crystal & space group & system & functional & result & expt. \\
\hline
GaCu$_2$ScO$_4$ & P$\bar{3}$m1 & - & r²SCAN & unit-cell parameter a 3.092 Å; cell length c 11.41 Å; ρ$_{calc}$ 5.375 g/cm³; mean nearest-neighbour (NN) spacing 1.888 Å; separation of the closest pair of atoms 1.826 Å & - \\
NbTa$_2$HfC$_3$ & R3m & - & GGA-PBE & unit-cell parameter a 3.181 Å; cell length c 30.79 Å & - \\
4Hb-TaSe2 & P63/mmc & - & PBE+D3(BJ) & unit-cell parameter a 3.432 Å; cell length c 24.53 Å & a = 3.455, c = 25.149 Å (diffraction) \\
LuNaO$_2$ & I4$_1$/amd & - & GGA-PBE & unit-cell parameter a 4.514 Å; ρ$_{calc}$ 7.511 g/cm³; mean nearest-neighbour (NN) spacing 2.224 Å; separation of the closest pair of atoms 2.207 Å & - \\
Mo$_2$WNbS$_8$ & P3m1 & - & PBE+D3(BJ) & unit-cell parameter a 3.186 Å; cell length c 24.02 Å & - \\
Hg$_2$SeTe & R3m & - & r²SCAN & unit-cell parameter a 4.516 Å; cell length c 22.15 Å & - \\
α-lead monoxide & P4/nmm & - & rev-vdW-DF2 & unit-cell parameter a 4.033 Å; cell length c 5.038 Å; ρ$_{calc}$ 9.047 g/cm³; mean nearest-neighbour (NN) spacing 2.341 Å; average interlayer spacing 5.038 Å & a = 3.964 Å (litharge (red, α, B10 type)), density = 9.13 g/cm³ (α) \\
MoWSe$_4$ & P$\bar{6}$m2 & Bi atom occupying a Se lattice site (Bi$_{Se}$) (next to 3 W), 1/16 substitution & PBE+D3(BJ) & unit-cell parameter a 3.280 Å; cell length c 12.99 Å; avg. dopant–NN distance (3 neighbors) 2.869 Å; relative change in volume per atom 2.099 % & - \\
L10 PtNi & P4/mmm & Pd atom occupying a Pt lattice site (Pd$_{Pt}$), 1/16 substitution & GGA-PBEsol & unit-cell parameter a 2.681 Å; cell length c 3.564 Å; avg. dopant–NN distance (12 neighbors) 2.630 Å; relative change in volume per atom -0.125 % & - \\
Ta$_2$N (tantalum heminitride) & P$\bar{3}$m1 & O atom occupying a N lattice site (O$_{N}$), 1/9 substitution & GGA-PBEsol & unit-cell parameter a 3.069 Å; cell length c 4.854 Å; avg. dopant–NN distance (6 neighbors) 2.217 Å; relative change in volume per atom 0.169 % & - \\
LaSO & Cmce & N atom occupying a S lattice site (N$_{S}$), 25% N-doped & GGA-PBEsol & unit-cell parameter a 12.93 Å; lattice constant b 5.789 Å; cell length c 5.788 Å; average nearest-neighbor distance at the doped site 1.670 Å; relative change in volume per atom -4.528 % & - \\
Au$_4$Ti & C2/m & - & GGA-PBEsol & unit-cell parameter a 9.132 Å; lattice constant b 3.955 Å; cell length c 6.457 Å & - \\
AuNa$_2$ & I4/mcm & - & LDA & unit-cell parameter a 7.141 Å; cell length c 5.451 Å & a = 7.417, c = 5.522 Å (CuAl2 type) \\
Sn3S2Se3Te & - & sheet & GGA-PBE & unit-cell parameter a 3.855 Å; lattice constant b 20.02 Å; distance between the outermost atomic planes 3.530 Å & - \\
Sn$_5$Ge$_3$Si$_2$ & Cm & Sb atom occupying a Sn lattice site (Sb$_{Sn}$) (next to 4 Sn), 1/15 substitution & r²SCAN & unit-cell parameter a 7.465 Å; lattice constant b 4.306 Å; cell length c 17.82 Å; avg. dopant–NN distance (4 neighbors) 2.819 Å; relative change in volume per atom 0.594 % & - \\
RbCl & Cmmm & S substituting for Cl, under -1.2% of biaxial strain in the (110) plane, 1 in 16 & GGA-PBEsol & unit-cell parameter a 5.432 Å; lattice constant b 5.589 Å; cell length c 3.841 Å; avg. dopant–NN distance (8 neighbors) 3.380 Å; relative change in volume per atom 0.837 % & - \\